Computed values

Hf2Sn3S4Se6 [P3m1, No. 156] by PET-OMat-S+D3(BJ) (machine-learned potential) => bulk modulus B0 36 GPa
MgAg2SnS4 [P-42m, No. 111], -1% biaxial strain in the (001) plane by r²SCAN+D3(BJ)-ATM => strain energy per atom 0.767 meV per atom, direction-averaged in-plane stress σip (positive for tension) -0.516 GPa
chalcopyrite zinc tin arsenide, -2.4% uniaxial strain along [001], other dimensions held by M08-SO => calculated band gap Eg 2.0 eV; vs observed: unstrained ZnSnAs2 (I-42d): band gap = 0.59 eV (single crystal)
SnGe8C [R3m] by GFN1-xTB (tight binding) => calculated band gap Eg 0.0 eV
RbLi2Sb [R-3m, No. 166] by LDA (remark: without LO-TO splitting) => top zone-centre optical mode 412 cm^-1
NbIr [P4/mmm, No. 123] by HSE06 => atomic volume 16 A^3/atom; vs observed: volume = 15.66 Å³/atom (diffraction)
LaPt3Al2 [P6/mmm, No. 191] by HSE06 => atomic volume 18 A^3/atom
AgSnGaF6 [P3], -3% biaxial strain in the (0001) plane by BEEF-vdW => calculated band gap Eg 3.6 eV
MgCrO4 [Cmcm] by HSE06 => calculated minimum direct energy gap 3.846 eV
ZnZrTa [Cmme, No. 67] by r2SCAN (remark: doubtful) => atomic volume 18 A^3/atom
Mg2GeO4 [Cmc21], at 5 GPa by r²SCAN+D3(BJ) (remark: without LO-TO splitting) => top zone-centre optical mode 790 cm^-1; vs observed: Mg2GeO4 (Fd-3m) at ambient pressure: highest zone-centre phonon = 777 cm⁻¹ (powder, Raman)
ordered AlAs0.5Sb0.5 [Pmn21, No. 31] by PET-OMAD-S (machine-learned potential) => atomic volume 26 A^3/atom
GeBiTe3 [R-3, No. 148] by DD-r²SCANH => calculated minimum direct energy gap 0.887 eV
Na2LiAg3C6 [R32, No. 155], +0.75% uniaxial strain along [11-20] by PBEsol => static εr 5
ordered Ge0.875Sn0.125 [Cm, No. 8] by GFN1-xTB (tight binding) (remark: without LO-TO splitting) => top zone-centre optical mode 242 cm^-1; vs observed: Ge0.875Sn0.125 (alloy, diamond cubic, biaxially strained, Fd-3m): highest zone-centre phonon = 291.1 cm⁻¹ (film, 300 K, Raman spectroscopy)
YbNi2Si2 [I4/mmm, No. 139], -0.75% biaxial strain in the (100) plane by HSE06 => atomic volume 15 A^3/atom
ZrMoSe2Te2 [P-6m2, No. 187] by r²SCAN+rVV10 => formation enthalpy -0.7 eV per atom
SnPbGe3Si3 [Pm, No. 6], -2% biaxial strain in the (001) plane by r2SCAN (remark: without LO-TO splitting) => top zone-centre optical mode 406 cm^-1
Cu4SnAs10 [R3m, No. 160] by HSE12s+SOC => calculated band gap Eg 0.6 eV
Co2HfGa [P4/mmm, No. 123] by WC (remark: doubtful: it includes the strain energy of another functional's geometry) => ΔE_mix vs. Pm-3m CoGa and Pm-3m CoHf -66.02 meV per atom
VMnAl2 [F-43m, No. 216], -2% uniaxial strain along [110] by optB86b-vdW => atomic volume 13 A^3/atom
NaCdIrH6 [F-43m, No. 216], at 2.5 GPa by HSE06 => atomic volume 9 A^3/atom
Na2HfBr2I4 [C2/m, No. 12] by PET-OMat-S (machine-learned potential) => formation enthalpy -1.3 eV per atom
TiReSn2S8 [C2/m] by PET-MAD-S 1.6 (machine-learned potential) => VRH shear modulus G 26.14 GPa, Hill-averaged Young's modulus 65.38 GPa, Poisson's ratio (Hill) 0.250, longitudinal sound velocity vl (polycrystalline) 4.146 km/s, polycrystalline shear wave velocity 2.392 km/s, θD from elastic constants 282.0 K
Ni3N (nickel nitride) [P-6m2, No. 187], on the lattice of Mn3N by r2SCAN => net magnetization 0.2 μB per atom
ordered Hf0.5Ti0.5Se2 [P2/m, No. 10] by vdW-DF2 => formation enthalpy -1.2 eV per atom
Ni8Sn [I4/mmm, No. 139], -3% biaxial strain in the (001) plane by HSE03 => net magnetization 0.6 μB per atom
BaCuAs [P63/mmc, No. 194] by vdW-DF3-opt1 => calculated band gap Eg 0.0 eV
LaY2InN [P4/mmm, No. 123] by LDA => atomic volume 23 A^3/atom
Mg3Be3Se4Te2 [P3m1, No. 156] by WC => calculated minimum direct energy gap 1.253 eV
Cd5PbSSe5 [R3] by PET-MAD-S 1.6 (machine-learned potential) => single-crystal elastic constant C44 10.68 GPa, Poisson's ratio (Hill) 0.392, longitudinal sound velocity vl (polycrystalline) 3.111 km/s, polycrystalline shear wave velocity 1.313 km/s, θD from elastic constants 142.8 K
ordered HfSi1.5Ge0.5C2 [R3m, No. 160], at 6 GPa by LDA => density of states within about 0.2 eV of the Fermi energy 0.297 states/eV per atom